| crystal | symmetry | method | result | experimental value |
|---|---|---|---|---|
| Sr2PdRhO6 | C2/m, monoclinic | DFT (r2SCAN) | cell volume per atom 13.4 Å3/atom | - |
| C8H6BrIN2O3 | P-1, triclinic | r2SCAN+rVV10 | elastic tensor component C24 0.5 GPa; elastic tensor component C25 0.9 GPa; elastic tensor component C26 -10.9 GPa; elastic tensor component C34 -0.4 GPa; elastic tensor component C35 1.7 GPa; elastic tensor component C36 -2.0 GPa | - |
| C8H20N2NiO6 | P21/c, monoclinic | r2SCAN+rVV10 | E_hull 96 meV/atom; cohesive energy (E_coh) 4.31 eV per atom; theoretical density 1.67 g/cm³ | - |
| Cd2AsCl2 | P21/c | r2SCAN+rVV10 shifted to the HSE06 gap | calculated onset energy in excess of the band gap Eg 0.57 eV; photon energy hν at the 10 per micron onset of direct absorption 3.23 eV; direct absorption coefficient at 589 nm 0.058 per μm; ideal solar cell efficiency η (thickness L = 0.5 μm, direct absorption) 11.8 % | - |
| C2H10N2Nd2O16S4 | P-1, triclinic | r2SCAN+rVV10 | electron occupation of the 2p subshell per carbon atom 2.9; mean energy of the filled carbon 2p states measured from the valence band edge -4.44 eV; electron occupation of the 3p subshell per sulfur atom 1.2; mean energy of the filled sulfur 3p states measured from the valence band edge -5.90 eV; electron occupation of the 2p subshell per oxygen atom 4.9; mean energy of the filled oxygen 2p states measured from the valence band edge -2.60 eV | - |
| Y2NiIr3Ge4 | P-4m2, tetragonal | DFT (r2SCAN) | plasma frequency 4.04 eV; r.m.s. Fermi speed 4.93 ×10⁵ m/s; bulk resistivity × electron mean free path 15.9 ×10⁻¹⁶ Ω m²; lowest Drude plasma frequency 2.23 eV; maximum plasma energy ħω_p 4.69 eV; figure of merit ρλ along the optimal transport axis 11.9 ×10⁻¹⁶ Ω m² | - |
| Cu2RhSn | P4/mmm, tetragonal | DFT (r2SCAN) | main component Vzz of the EFG tensor at Cu -4.50 ×10²¹ V/m²; copper electric field gradient (EFG) asymmetry parameter 0.58; modulus of the copper nuclear quadrupole coupling e²Qq/h 23.9 MHz; maximum copper nuclear quadrupole resonance (NQR) frequency 12.6 MHz; main component Vzz of the EFG tensor at Rh -6.02 ×10²¹ V/m²; rhodium electric field gradient (EFG) asymmetry parameter 0.00 | - |
| fcc nickel | - | DFT (r2SCAN) | cell volume per atom 10.5 Å3/atom | volume = 10.94 Å³/atom (293 K, diffraction) |
| Ti2FeIr2CuIn2 | P-4m2, tetragonal | DFT (r2SCAN) | B0 175 GPa | - |
| Sc6NbTe2 | P-62m, hexagonal | DFT (r2SCAN) | ε′(633 nm) -3.5; imaginary part of the relative permittivity at 633 nm 20 | - |
| Ag2HfTeO6 | R3, rhombohedral | DFT (r2SCAN) | me* in the ab plane 0.35 m_0; electron m* (∥ c) 0.45 m_0 | - |
| K5TlF6 | C2/m | r2SCAN + spin-orbit coupling | VB spin splitting 0.00 meV; valence-band spin-splitting strength αv 0.00 eV Å; spin splitting ΔCB 0.00 meV; k-linear conduction-band spin-splitting coefficient 0.00 eV Å | - |
| iron(II) sulfite | R-3, rhombohedral | r2SCAN+U | Bader volume averaged over Fe sites 10.0 Å³; Bader volume averaged over S sites 12.1 Å³; Bader volume averaged over O sites 13.1 Å³ | - |
| InGaS3 | P1, triclinic | r2SCAN+rVV10 | conduction-band effective mass 0.27 m_0 | - |
| Fe2IrAl | F-43m | DFT (r2SCAN) | size of the spin moment per iridium atom with spin-orbit interaction included 0.39 μ_B; net spin magnetic moment including spin–orbit interaction 5.54 μB per formula unit | - |
| CsGdNb6Cl18 | R3, rhombohedral | r2SCAN+rVV10 | main component Vzz of the EFG tensor at Cs 1.02 ×10²¹ V/m²; cesium electric field gradient (EFG) asymmetry parameter 0.00; modulus of the cesium nuclear quadrupole coupling e²Qq/h 0.085 MHz; maximum cesium nuclear quadrupole resonance (NQR) frequency 0.018 MHz; main component Vzz of the EFG tensor at Gd -1.86 ×10²¹ V/m²; gadolinium electric field gradient (EFG) asymmetry parameter 0.00 | - |
| Mg2PdCu | P4/mmm, tetragonal | DFT (r2SCAN) | partial DOS of Pd 4d states at EF per eV and Pd atom 0.16; partial DOS of Cu 3d states at EF per eV and Cu atom 0.061 | - |
| YMg2Cu4 | I4/mmm, tetragonal | DFT (r2SCAN) | modulus of rigidity 27.1 GPa; Young's modulus of elasticity 73.4 GPa; negative ratio of transverse to axial strain 0.35; theoretical density 5.70 g/cm³; inverse volume compressibility 81.9 GPa; universal anisotropy index A^U 1.4 | - |
| Zr3Ru4Al | Pmmm | DFT (r2SCAN) | ε2 at 0.5 eV excluding the intraband (Drude) term 29; ε2 at 0.75 eV excluding the intraband (Drude) term 22; ε2 at 1 eV excluding the intraband (Drude) term 13; ε2 at 1.25 eV excluding the intraband (Drude) term 21; ε2 at 1.5 eV excluding the intraband (Drude) term 24; ε2 at 2 eV excluding the intraband (Drude) term 20 | - |
| CsHoS2 | P63/mmc | r2SCAN+rVV10 | formation energy -2.18 eV per atom | - |
| V3PtC | Imma, orthorhombic | DFT (r2SCAN) | calculated band gap with SOC 0.00 eV | - |
| Sc5Co2Ga | I4/mcm | DFT (r2SCAN) | mean atoms-in-molecules (AIM) charge on Sc 1.31 e; mean atoms-in-molecules (AIM) charge on Co -2.11 e; mean atoms-in-molecules (AIM) charge on Ga -2.31 e | - |
| Hf2WB6 | P6/mmm, hexagonal | DFT (r2SCAN) | DOS at the Fermi level 0.26 per eV per atom | - |
| Fe2WSi | P4/mmm, tetragonal | DFT (r2SCAN) | Bader volume averaged over Fe sites 11.0 Å³; Bader volume averaged over W sites 15.0 Å³; Bader volume averaged over Si sites 12.4 Å³ | - |
| Cu11Sb3 | Amm2, orthorhombic | DFT (r2SCAN) | ε2 at 3 eV excluding the intraband (Drude) term 14; ε2 at 5 eV excluding the intraband (Drude) term 6.9 | - |
| Er2Au2In | P4/mbm, tetragonal | DFT (r2SCAN) | electron occupation of the 5p subshell per indium atom 2.4; indium 5p band centre (filled states only, Fermi level at zero) -2.42 eV | - |
| TaCo | Pnma, orthorhombic | DFT (r2SCAN) | ε2 at 3 eV excluding the intraband (Drude) term 23; ε2 at 5 eV excluding the intraband (Drude) term 15 | - |
| CuAl2(P2O7)2 | P21/c, monoclinic | r2SCAN+U | electron occupation of the 2p subshell per oxygen atom 5.1; mean energy of the filled oxygen 2p states measured from the valence band edge -3.19 eV | - |
| magnesium oxide | R-3m, rhombohedral | DFT (r2SCAN) | ratio of bulk to shear moduli (K/G) 1.68; longitudinal acoustic velocity 9.08 km s⁻¹; transverse speed of sound 5.23 km s⁻¹; Debye sound velocity vD 5.81 km s⁻¹; TD 820 K; minimum lattice thermal conductivity κ_min 2.4 W/m-K | MgO (Fm-3m): Debye temperature = 936 K (298 K, from elastic constants); MgO (rock salt, Fm-3m): longitudinal speed of sound = 9.699 km/s (298 K, Hill average from single-crystal constants, ultrasonic pulse), transverse speed of sound = 6.051 km/s (298 K, Hill average of single-crystal elastic constants, ultrasonic pulse) |
| Ba3BiFe2O8 | P-3m1 | r2SCAN+U | conduction-band effective mass 1.00 m_0 | - |
| K2TlSmI6 | R3, rhombohedral | r2SCAN+rVV10 shifted to the HSE06 gap | long-wavelength refractive index 1.95; high-frequency dielectric constant 3.80; refractive index n (λ = 589 nm) 2.04; birefringence Δn at long wavelengths 0.013; double refraction for 589 nm light 0.013; constringence 15 | - |
| LiRhGa5 | P4/mmm | DFT (r2SCAN) | cell volume per atom 16.1 Å3/atom | - |